## B20 NiSi (space group P213), +2.4% uniaxial strain along [001], other dimensions held
PET-MAD-S 1.6 (machine-learned potential) results
remark: without LO-TO splitting
top optical phonon: 372 cm⁻¹
experimental value: NiSi (Pnma): highest zone-centre phonon 398 cm⁻¹ (film, Raman scattering at room temperature)

## NaAgLiSb (space group P63mc), +0.5% biaxial strain in the (0001) plane
PET-OMat-S (machine-learned potential) results
remark: without LO-TO splitting
top optical phonon: 306 cm⁻¹

## WTiSe3Te (space group P3m1, #156), under biaxial strain of -1.5% in the (0001) plane
rVV10 results
remark: without LO-TO splitting
top optical phonon: 317 cm⁻¹

## BaSrS2O6 (space group R-3), on the lattice of BaSrSe2O6
r2SCAN results
remark: without LO-TO splitting
top optical phonon: 935 cm⁻¹